We ran r²SCAN+rVV10 on ZnIBr (P222₁) and found that its E_f is -0.83 eV atom⁻¹. When AcTlTe₂ (I4₁/amd) is calculated with r²SCAN+rVV10, the magnetic moment per atom is 0.00 μB/atom. We ran DFT-PBEsol on PbAuRa₂ (Fm-3m) and found that its electron-phonon-coupling-weighted log-average phonon energy is 4.4 meV, its clean-limit London penetration depth is 61 nm, its ξ_0 (clean limit) is 965 nm and its electron–phonon coupling constant times mean square phonon energy is 17 meV². We ran r²SCAN, of the electrons alone, at long wavelengths on Mg3AlN3 (R3m) and found that its index of refraction is 2.153 and its birefringence Δn is 0.102. We ran DFT-r2SCAN on lithium antimonide (Fm-3m) and found that its low-frequency dielectric constant is 21.8. We ran DFT-r2SCAN on CoThSb (P6₃mc) and found that its E_f is -0.62 eV atom⁻¹. We ran DFT-r2SCAN on molybdenum mononitride (Pm-3m) and found that its V/N is 11.4 A^3/atom. Experimentally, MoN (P63mc) has a volume of 10.01 Å³/atom (diffraction). We ran DFT-r2SCAN on Al₃GaAu₂ (R3m) and found that its E_f is -0.42 eV atom⁻¹. We ran DFT-r2SCAN on Zn₄TaHf (P-6m2) and found that its E_f is -0.20 eV atom⁻¹. When Ba4AlSi3 (Cm) is calculated with DFT-r2SCAN, the magnetic moment per atom is 0.04 μB/atom. We ran r²SCAN+rVV10 on 211 MAX phase vanadium aluminum carbide and found that its magnetic moment per atom is 0.00 μB/atom. When Pd₃Ba₄P₅ (R3) is calculated with DFT-r2SCAN, the mass density is 5.97 g cm⁻³, the energy above the lowest-energy combination of other phases is 74 meV atom⁻¹, the atomisation energy per atom is 4.14 eV atom⁻¹ and the D(E_F) is 0.60 per eV per atom. When PtPbF₈ (C2) is calculated with r²SCAN+rVV10, the mass density is 7.26 g cm⁻³, the energy above the lowest-energy combination of other phases is 28 meV atom⁻¹ and the atomisation energy per atom is 3.39 eV atom⁻¹. We ran DFT-PBEsol on OsNb (P4/mmm) and found that its magnetic moment per atom is 0.00 μB/atom. When NiMgSrH₄ (P2₁3) is calculated with DFT-HSE06, the calculated smallest direct band-gap energy E_g,dir is 2.93 eV. We ran DFT-r2SCAN on cadmium tetraiodomercurate (P-4m2) and found that its effective hole mass m_h* along the direction of largest mass is 1.69 m0, its VB1–VB2 splitting at the VBM is 0.00 eV, its smallest splitting between the lowest and next conduction bands near the conduction band minimum is 1.32 eV, its closest approach in energy of the top valence band to the next lower band around the VBM is 0.00 eV, its absolute CBM offset between spin channels is 0.00 eV and its energy separation between the VBM and the opposite-spin valence band edge is 0.00 eV.